First-principles data

* Ge4STe3 (Pm), +0.75% biaxial strain in the (001) plane: HSE06@PBE (remark: doubtful: the k-points may have missed a band edge, or a crossing of bands) calculated smallest direct gap 0.821 eV
* Cs3Cl2Br (Immm): PBE0 calculated smallest direct gap 6.379 eV
* Mg₃Zn₃SSe₅ (No. 8), +0.75% (001) biaxial strain: GGA-PBE calculated smallest direct gap 1.552 eV
* SbTaBr₈ (No. 10): r²SCAN calculated smallest direct gap 0.518 eV
* KNbO3 (Amm2), +1.5% shear strain between [100] and [010]: rSCAN calculated smallest direct gap 3.602 eV
* Cu₂InAlO₄ (No. 164): HSE calculated smallest direct gap 3.425 eV
* AuBr (I41/amd), at 6 GPa: GW (G0W0 from PBE) calculated smallest direct gap 1.452 eV
* In2SeS (P-3m1): HSE calculated smallest direct gap 1.208 eV
* zirconium disulfide, 2D sheet: MS2 calculated smallest direct gap 2.048 eV
* fluorite-type SrCl2 (Fm-3m): GW (G0W0 from PBE) calculated smallest direct gap 7.891 eV [experimental value: band gap = 7.5 eV]
* GeS, sheet, +1.5% biaxial strain in its plane: WC calculated smallest direct gap 1.516 eV
* HfSTe, 2D sheet, biaxially strained in plane by +0.5%: GGA-PBE calculated smallest direct gap 0.673 eV
* Li₃LaBi₂ (No. 164), +2% (0001) biaxial strain, out-of-plane dimension fixed: PBE+D3(BJ) (remark: doubtful: the gap is so narrow that the bands may be crossed or inverted) calculated smallest direct gap 0.586 eV
* GaAl₃O₆ (No. 146): HSE06@PBE calculated smallest direct gap 6.692 eV [experimental value: GaAl3O6 (alloy, R-3c): band gap = 7.88 eV (film, XPS energy-loss onset)]
* boron oxide (No. 167), +1% (0001) biaxial strain: r2SCAN+rVV10 calculated smallest direct gap 5.673 eV
* Ba₂SnTiO₆ (No. 123): PW91 calculated smallest direct gap 2.115 eV
* Y2TaNbO8 (P-4m2), -1.5% biaxial strain in the (100) plane: HSE06@PBE calculated smallest direct gap 4.316 eV
* CdZn₄Se₅ (No. 119), +1.6% uniaxial strain parallel to [110]: PBE+D3 calculated smallest direct gap 0.898 eV [experimental value: Cd0.2Zn0.8Se (alloy, zincblende, F-43m): band gap = 2.37 eV (film, 300 K, spectroscopic ellipsometry)]
* Au₈O₃S (No. 111), -1.6% (001) biaxial strain: LDA calculated smallest direct gap 0.312 eV
* LaGeAlTiO₆ (No. 216): SCAN calculated smallest direct gap 2.943 eV
* Al₃P₂As (No. 156), cell parameters taken from Ga₃P₂As: GW (G0W0 from PBE) calculated smallest direct gap 3.224 eV
* InGaN₂ (No. 8): r²SCAN calculated smallest direct gap 0.842 eV [experimental value: In0.5Ga0.5N (alloy, wurtzite, P63mc): band gap = 1.75 eV (film, 295 K, optical absorption)]
* TiGeO₄ (No. 115): GGA-PBE calculated smallest direct gap 1.986 eV
* InAlN2 (P3m1): HSE06@PBE calculated smallest direct gap 1.710 eV [experimental value: Al0.5In0.5N (alloy, wurtzite, P63mc): optical gap = 2.56 eV (film, sputtered on sapphire, degenerate n-type 10^20-10^21 cm-3, Burstein-Moss shifted)]
* trigonal selenium (No. 154), +2% (11-20) biaxial strain, out-of-plane dimension fixed: PBEsol+D3(BJ) calculated smallest direct gap 0.298 eV [experimental value: unstrained Se (P3221): smallest direct gap = 1.95 eV (at an unstated temperature)]
* Y3Si6N11 (P4bm), at 9 GPa: LDA calculated smallest direct gap 3.053 eV
* KLiSnN₂ (No. 115), +1% (100) biaxial strain: r²SCAN calculated smallest direct gap 0.937 eV
* Cu₄In₃GaO₈ (No. 10): r²SCAN calculated smallest direct gap 0.750 eV
* Zn₂InGaO₅ (No. 194): GGA-PBE calculated smallest direct gap 1.159 eV [experimental value: band gap = 3.23 eV (powder, optical gap)]
* Cs₂GeCl₃I₃ (No. 160), +1.5% uniaxial strain parallel to [0001]: GW (G0W0 from PBE) calculated smallest direct gap 1.470 eV
* strontium titanate (No. 38), under 6 GPa: GW (G0W0 from PBE) calculated smallest direct gap 3.746 eV [experimental value: SrTiO3 (cubic perovskite) at ambient pressure: smallest direct gap = 3.75 eV (Γ-Γ)]
* lithium disulfide (No. 194): GGA-PBEsol calculated smallest direct gap 1.058 eV